DFT results

PBEsol predicts that vanadium gallium oxide (V7Ga2O6) [C2/m] has an E_form of -1.66 eV/atom.
optPBE-vdW predicts that NaScS2 [R-3m] (+3% uniaxial strain along [11-20], other dimensions held) has a calculated smallest direct gap of 2.291 eV.
HSE06 predicts that Fe2Co7Ni3 [Cm] (remark: doubtful: it includes the strain energy of another functional's geometry) has an E_form of -0.04 eV/atom.
PBEsol+D3(BJ) predicts that bismuth selenide (Bi2Se3) [P31c] (+2% biaxial strain in the (10-10) plane, other dimensions held) has a harmonic mean of the directional hole effective masses of 1.068 mₑ. Experimentally, unstrained Bi2Se3 (R-3m) has a hole mass of 0.12 m_e.
r²SCAN predicts that the Ti-Rh-Pd compound Ti6RhPd [Pm-3] has a calculated bandgap energy of 0.00 eV.
LDA gives the Li-Ta-Pt-Zn compound LiTaPtZn [F-43m] a bulk modulus of 186 GPa.
PBEsol gives barium cadmium bismuth fluoride (BaCdBiF) [P4/nmm] an E_form of -1.73 eV/atom.
HSE06 gives BeAg2SiTe3S [P1] a V/N of 25.6 A^3/atom.
PBEsol predicts that Sc6MnTeSe [P-62m] has a V/N of 20.0 A^3/atom.
PET-MAD-S 1.6 (machine-learned potential) gives the Sr-Mg-Au-Pb compound SrMg2Au2Pb2 [R-3m] an E_form of -0.48 eV/atom.
PBEsol predicts that the Mn-Fe-Co-Ni compound MnFe4Co4Ni [P4mm] (+3% uniaxial strain along [110]) has a mean density of states in a window of roughly ±0.2 eV centred on EF of 1.323 states/eV per atom, a spin polarization near the Fermi level of -5.75 %, a highest spin moment of any atom of 2.350 Bohr magnetons, a strain energy Es of 3.749 meV per atom and a uniaxial stress σ (positive in tension) of 3.826 GPa.
PBEsol predicts that scandium tungsten nitride (ScWN3) [C2/m] (remark: doubtful: the gap is so narrow that the bands may be inverted) has an average electron effective mass of 0.41 mₑ.
r²SCAN gives the Ni-Cu-Al compound NiCuAl4 [P3m1] (-2% biaxial strain in the (10-10) plane) a V/N of 13.5 A^3/atom.
r²SCAN gives La2Y3LuO9 [P3m1] a harmonic mean of the directional hole effective masses of 8.496 mₑ.
r2SCAN+D3(BJ) gives InSiS3 [P-31m] (+2% uniaxial strain along [1-100]) a V/N of 22.0 A^3/atom.
r2SCAN+SOC gives the Ta-Ti-Nb-Mo compound TaTiNbMo5 [I4mm] an E_form of -0.13 eV/atom.
PBEsol gives Pb3WS4Se4 [R3m] (on the lattice of WSn3S4Se4) a calculated bandgap energy of 0.00 eV.
mTASK predicts that Pb4HgS3Se2 [I4mm] has a mean density of states in a window of roughly ±0.2 eV centred on EF of 0.033 states/eV per atom.
PBEsol gives the Mn-Fe-Pd-Ni compound MnFePdNi [P2/m] (remark: not the ground state; without LO-TO splitting) a top zone-centre optical mode of 307 1/cm.
revTPSS predicts that the Ta-Au compound TaAu5 [P-62m] has a mean density of states in a window of roughly ±0.2 eV centred on EF of 0.379 states/eV per atom.
PBEsol predicts that MnCo2In [Fm-3m] (remark: without LO-TO splitting) has a top zone-centre optical mode of 249 1/cm.
SG4 gives the Ca-Ni-In compound Ca3Ni8In [R3m] a calculated bandgap energy of 0.00 eV.
HSE06 gives Cd7S5Se2 [C2/m] (remark: doubtful) a calculated bandgap energy of 0.65 eV.
PBEsol+DMFT predicts that the Pt-Ni-Au compound PtNi6Au [P4/mmm] has a max. long-lived d moment (PM state) of 0.382 Bohr magnetons, a maximum instantaneous local moment of a d shell of 1.049 Bohr magnetons and an effective mass enhancement of 2.232.
r2SCAN+rVV10 gives ordered AlAs0.75Sb0.25 [I212121] a calculated bandgap energy of 1.56 eV.
r²SCAN gives the Ta-Au compound Ta2Au [C2/m] a mean density of states in a window of roughly ±0.2 eV centred on EF of 0.763 states/eV per atom, a VRH shear modulus G of 62.86 GPa, an E_VRH of 170.4 GPa, a Voigt-Reuss-Hill Poisson ratio ν_VRH of 0.355, an isotropic aggregate VP of 4.010 km s⁻¹ and an aggregate shear-wave velocity VS of 1.900 km s⁻¹.
PBEsol gives the Ta-Co-Al compound Ta2Co2Al [P4/mbm] (-1.5% biaxial strain in the (001) plane) a mean density of states in a window of roughly ±0.2 eV centred on EF of 0.622 states/eV per atom and a ⟨σ∥⟩ (tension positive) of -3.858 GPa.
LDA gives cadmium niobium fluoride (CdNbF6) [Fm-3m] a V/N of 17.4 A^3/atom.
PET-OMat-S (machine-learned potential) predicts that the Fe-Co-In compound FeCo4In5 [P4/mmm] has a VRH shear modulus G of 37.99 GPa, an E_VRH of 101.5 GPa, a second-order elastic constant C11 of 139.8 GPa, a second-order elastic constant C12 of 99.71 GPa, a second-order elastic constant C13 of 91.51 GPa and a second-order elastic constant C33 of 104.8 GPa.
PBEsol predicts that AgAcTeO6 [P312] (remark: doubtful: the cells may be in different spin or electronic states, so their differences needn't come from the stated change) has an E_form of -1.52 eV/atom.
PET-OMat-S (machine-learned potential) predicts that FeZn2InN [P4/mmm] (remark: not the ground state) has a second-order elastic constant C11 of 68.40 GPa, a second-order elastic constant C12 of 64.59 GPa, a second-order elastic constant C13 of 92.61 GPa, a second-order elastic constant C33 of 205.5 GPa and a second-order elastic constant C44 of -1.63 GPa.
HSE06 gives tetragonal zircon VBiO4 [I41/amd] a V/N of 14.3 A^3/atom. As measured, it has a volume of 14.63 Å³/atom (diffraction).